Compound, Symmetry, System, Functional, Remark, Result, measured
HfPdSi, Pnma, "(001) surface, 11.4 Å film", HSE03, "doubtful: the step to a band edge, which was taken from another method's bands, may not hold here", calculated band gap 0.00 eV, -
Hf2TiS6, P-1, -, HSE, -, calculated band gap 1.29 eV, -
HfZrTiGeO8, I-4, -, GGA-PBE, -, hole mass (harmonic mean over directions) 2.087 m_e, -
silicon dicarbide, P-3m1, "(10-11) surface, film thickness 11.9 Å", GGA-PBEsol, -, mean distance to the nearest neighbour 1.619 Å; distance between the film's outermost nuclei 11.15 Å; shortest distance between two atoms 1.373 Å, -
Bi2Sb2SeTe2S3, -, isolated sheet, PBE+D3, -, electron affinity 4.94 eV, -
tetragonal rutile vanadium dioxide, -, "(0 0 1) surface, film thickness 7.1 Å", GGA-PBE, -, mean distance to the nearest neighbour 1.833 Å; distance between the film's outermost nuclei 5.657 Å; shortest distance between two atoms 1.765 Å, -
In4AsPN2, P-42m, -, PET-MAD-S 1.6 (machine-learned potential), -, shear modulus (Hill average) 34.73 GPa; Young's modulus (Hill average) 92.13 GPa; energy of mixing from In4AsP3 and In4AsN3 in the P-43m structure 55.38 meV/atom; Poisson's ratio (Hill average) 0.327; Vickers hardness (empirical estimate) 5.244 GPa; longitudinal speed of sound in a polycrystal 4.765 km/s, -
PZT 50/50, Pmm2, "neutral vacancy on the Pb sublattice, 30-atom host supercell", GGA-PBEsol, -, calculated widest gap near the Fermi level 1.609 eV; calculated gap between filled and empty levels 1.146 eV, -
Pb4S3Se, R-3m, "(10-10) surface, film thickness 4.9 Å", GGA-PBE, -, calculated smallest direct gap 1.454 eV, -
TiWNi2, P4/mmm, "(1 1 0) surface, film thickness 7.5 Å", GGA-PBEsol, -, work function 4.19 eV, -
Si3GeC2O2S2, P1, -, MACE-MPA-0 (machine-learned potential), -, volume 16.6 Å³/atom, -
InGaAlAs3, P3m1, "(11-20) surface, 4.1 Å film", LDA, -, surface energy 0.63 J/m2, -
MoOS, P4/nmm, "isolated sheet, 2L", LDA, -, cleavage energy 0.33 J/m2, -
Ga2TeSe, R3m, -, HSE06@PBE, "doubtful: the step to a band edge, which was taken from another method's bands, may not hold here", calculated smallest direct gap 0.642 eV, "GaTe0.5Se0.5 (alloy, monoclinic, C2/m): band gap = 1.8 eV (nanostructure, photoluminescence)"
InAlPAs, Pm, "(0 1 0) surface, film thickness 18.4 Å", GGA-PBEsol, -, mean distance to the nearest neighbour 2.437 Å; distance between the film's outermost nuclei 16.88 Å; shortest distance between two atoms 2.338 Å, -
Co3Ni2Si10, C2/m, -, GGA-PBE, -, lattice constant a 12.64 Å; lattice constant b 3.808 Å; lattice constant c 9.324 Å; density 4.887 g/cm³; mean distance to the nearest neighbour 2.317 Å; β of the conventional cell 119.5 °, -
Zr4RuPt3Si4, Pm, "Bi substituting for Si (site 2 of 4), site fraction 1/8", GGA-PBE, -, lattice constant a 6.689 Å; lattice constant b 3.983 Å; lattice constant c 7.686 Å; mean distance from the doped site to its 9 nearest neighbours 2.864 Å; change in volume per atom 3.741 %, -
Ti2C, R-3m, "(11-20) surface, 4.6 Å film", LDA, doubtful: it includes the strain energy of another functional's geometry, surface energy 3.27 J/m2, -
B6C3SeS2, -, isolated sheet, GGA-PBE, doubtful, electron affinity 3.49 eV, -
RbAgHfTe3, P2_1/m, -, LAK, doubtful: it includes the strain energy of another functional's geometry, energy of formation -0.81 eV/atom, -
ZrPtSe4, P2/m, "sheet, 4 layers", LDA, "doubtful: the cells may differ in a second way, such as a distortion that only some of them made, so their differences needn't come from the stated change", electron affinity 5.21 eV, -
CdZn4S4Se, R3m, "(11-20) surface, film thickness 7.9 Å", PET-OMAD-S (machine-learned potential), -, surface energy 0.36 J/m2, -
Ta2Nb3N5, P-6m2, "neutral vacancy on the Nb sublattice (site 2 of 2), 40-atom supercell, referenced to the pure elements", SevenNet-0 (machine-learned potential), -, defect formation energy 1.69 eV, -
Ti3WSi8, Pm, -, GGA-PBE, -, lattice constant a 3.525 Å; lattice constant b 7.158 Å; lattice constant c 7.027 Å, -